Crystal; Symmetry; Case; Functional; Remark; Result; experiment
CaAl₂Se₄; #66; -; LDA; -; average volume per atom 23.8 Å^3/atom; -
Au₂MgZn; #123; -; HSE; -; average volume per atom 16.7 Å^3/atom; -
LaNiSn₂Ge; #107; -; r²SCAN; -; electrical resistivity at 300 K 20.3 μΩ·cm; -
CsNaSe; #187; -; GGA-PBEsol; -; Debye temperature ΘD from the average sound velocity 158.9 K; -
TiSiC₂; #160; +1% biaxial strain parallel to (0001); GGA-PBEsol; without LO-TO splitting; top zone-centre optical mode 802 1/cm; -
Rh₆ZnGaSn₄; #191; -; HSE; -; "density of states within about 0.4 eV of the Fermi energy 0.438 states/eV per atom; Voigt–Reuss–Hill shear modulus 63.91 GPa; Hill-averaged Young's modulus 167.5 GPa; single-crystal elastic constant C11 209.0 GPa; single-crystal elastic constant C12 104.4 GPa; single-crystal elastic constant C13 104.3 GPa"; -
HfZr₂N₂; #71; -; WC; -; calculated band gap Eg 0.00 eV; -
ScAlN₂; #156; under uniaxial strain of -2.25% in the [112̄0] direction, other dimensions fixed; r²SCAN; -; calculated min. direct gap 3.516 eV; -
NbIr; #123; -0.8% biaxial strain parallel to (110); GGA-PBEsol; -; average volume per atom 15.5 Å^3/atom; unstrained NbIr (P4/mmm): volume 15.66 Å³/atom (diffraction)
bromine(I) chloride (BrCl); #63; -0.5% biaxial strain parallel to (100); PBE0; -; calculated min. direct gap 4.082 eV; -
BaTiN₂; #129; -; GGA-PBEsol; -; heat of formation -1.44 eV/atom; -
LaPt₂Cu; #65; -; GGA-PBEsol; -; "density of states within about 0.4 eV of the Fermi energy 0.241 states/eV per atom; max. Γ phonon freq. (computed cell) 177.0 1/cm"; -
K₂PbSTe; #11; -; LAK; -; calculated min. direct gap 1.698 eV; -
La₂IrAg; #11; -; PET-OMat-S (machine-learned potential); -; average volume per atom 27.2 Å^3/atom; -
Ga₄AlN₂As₃; #160; -; r²SCAN; -; density of states within about 0.2 eV of the Fermi energy 0.055 states/eV per atom; -
Ga2S2Te; Cc; -1.5% uniaxial strain along [100]; r²SCAN; -; average volume per atom 25.8 Å^3/atom; -
ZrSn₂S₃Se₃; #146; -; r2SCAN+D3(BJ); -; average volume per atom 24.9 Å^3/atom; -
BeCu2GeS4; I-42m; on the lattice of BeCu2SiS4; HSE12; -; calculated band gap Eg 2.22 eV; -
B20 CoSi; P213; +3% uniaxial strain along [111], other dimensions held; GGA-PBEsol; without LO-TO splitting; top zone-centre optical mode 422 1/cm; unstrained CoSi (B20 cubic, P213): highest zone-centre phonon 423.4 cm⁻¹ (single crystal, 40 K, inelastic neutron scattering)
Ag₂Rh₅; #139; +3% strain applied along the [001] axis; r²SCAN; -; average transverse strain -0.829 %; -
MgIr₂ZnGa₂; #164; -; r²SCAN; -; electrical resistivity at 300 K 19.5 μΩ·cm; -
Hg₃CdSSe₃; #160; -; GGA-PBEsol; -; average volume per atom 22.0 Å^3/atom; -
güggenite (MgCu₂O₃); -; -; vdW-DF-cx; doubtful: it includes the strain energy of another functional's geometry; heat of formation -1.38 eV/atom; -
LuScSe2; R-3m; -; MS-B86bl; -; "density of states within about 0.2 eV of the Fermi energy 0.558 states/eV per atom; average electron speed at the Fermi level 6.289 10⁵ m/s"; -